## NaCl-type CaSe, +0.75% strain applied along the [001] axis
GGA-PBEsol results
density: 3.894 g/cm³
mean distance to the nearest neighbour: 2.931 Å
shortest distance from Ca to its first shell of neighbours: 2.931 Å
longest distance from Ca to its first shell of neighbours: 2.956 Å
mean transverse strain: -0.103 %
experiment: unstrained CaSe (Fm-3m): density 3.82 g/cm³

## zinc blende AlAs (#216), -0.5% strain applied along the [001] axis
GGA-PBEsol results
density: 3.701 g/cm³
mean distance to the nearest neighbour: 2.458 Å
shortest distance from Al to its first shell of neighbours: 2.458 Å
longest distance from Al to its first shell of neighbours: 2.458 Å
mean transverse strain: 0.169 %
experiment: unstrained AlAs (zincblende, F-43m): density 3.76 g/cm³

## Ti2VCN2 (I4/mmm)
GGA-PBEsol results
density: 5.654 g/cm³
mean distance to the nearest neighbour: 2.069 Å
lattice constant a: 2.943 Å
lattice constant c: 12.66 Å
mean distance from the V site to its 6 nearest neighbours: 2.091 Å

## CuAgI2 (#115)
GGA-PBEsol results
density: 5.952 g/cm³
mean distance to the nearest neighbour: 2.636 Å
mean distance from Cu to its 4 nearest neighbours: 2.588 Å
mean distance from Ag to its 4 nearest neighbours: 2.781 Å

## GaBP2 (P3m1)
GGA-PBEsol results
density: 3.801 g/cm³
mean distance to the nearest neighbour: 2.074 Å
lattice constant a: 3.489 Å
lattice constant c: 5.906 Å
mean distance from the B site to its 4 nearest neighbours: 2.071 Å

## cubic SrF2
GGA-PBEsol results
remark: doubtful
density: 4.349 g/cm³
experiment: density 4.24 g/cm³ (fluorite)

## β-Mg3As2
GGA-PBEsol results
density: 3.521 g/cm³
mean distance to the nearest neighbour: 2.665 Å
lattice constant a: 4.262 Å
lattice constant c: 6.680 Å
mean distance from the As site to its 7 nearest neighbours: 2.753 Å
experiment: a = 4.26, c = 6.738 Å (hexagonal high-temperature modification); Mg3As2 (phase not stated): density 3.148 g/cm³ (298 K, cubic)

## ordered Ca0.25Ba0.75 (#221)
GGA-PBEsol results
density: 3.461 g/cm³
mean distance to the nearest neighbour: 4.249 Å
lattice constant a: 6.008 Å
mean distance from the Ba site to its 12 nearest neighbours: 4.249 Å

## FeSi-type RuSi
GGA-PBEsol results
density: 8.314 g/cm³
mean distance to the nearest neighbour: 2.380 Å
lattice constant a: 4.690 Å
mean distance from the Ru site to its 4 nearest neighbours: 2.404 Å
experiment: density 8.25 g/cm³ (FeSi type), a = 4.73 Å (FeSi type (B20))

## Hf3MoN4 (#187)
GGA-PBEsol results
density: 12.99 g/cm³
mean distance to the nearest neighbour: 2.212 Å
lattice constant a: 3.055 Å
lattice constant c: 10.87 Å
mean distance from the Hf site to its 6 nearest neighbours: 2.240 Å

## L12 NbIr3
GGA-PBEsol results
density: 19.04 g/cm³
mean distance to the nearest neighbour: 2.743 Å
lattice constant a: 3.880 Å
mean distance from the Nb site to its 12 nearest neighbours: 2.743 Å
experiment: density 18.8 g/cm³ (L12), a = 3.89 Å (diffraction)

## TaW2Ti (#47)
GGA-PBEsol results
density: 15.41 g/cm³
mean distance to the nearest neighbour: 2.742 Å
lattice constant a: 3.165 Å
lattice constant b: 4.479 Å
lattice constant c: 4.535 Å
mean distance from the Ti site to its 8 nearest neighbours: 2.754 Å